Simulation summary

| formula | symmetry | system | theory | average volume per atom [Å3/atom] | measured |
|---|---|---|---|---|---|
| Zn$_3$STe$_2$ | C222 | -2.25% biaxial strain parallel to (001) | r²SCAN | 22.4 | - |
| Sn$_7$S$_2$Se$_2$Te$_3$ | C2/m | - | r²SCAN | 28.7 | - |
| Fe$_5$Pt$_6$Co | Cmmm | at 5 gigapascals | EAM (force field) | 12.6 | - |
| In$_2$Ba$_3$O$_6$ | I4/mmm | -2.4% biaxial strain parallel to (001) | GGA-PBEsol | 16.6 | unstrained In2Ba3O6 (I4/mmm): volume = 17.29 Å³/atom (diffraction) |
| RbCdCO$_3$H | P$\bar{6}$m2 | - | GGA-PBEsol | 14.2 | - |
| V$_2$MgO$_5$ | Cmcm | at 6 gigapascals | GGA-PBEsol | 11.9 | - |
| Ni$_4$Co | R$\bar{3}$m | - | EAM (force field) | 11.0 | - |
| As$_4$Te$_5$ | P2$_1$/m | at 2 gigapascals | rev-vdW-DF2 | 28.2 | - |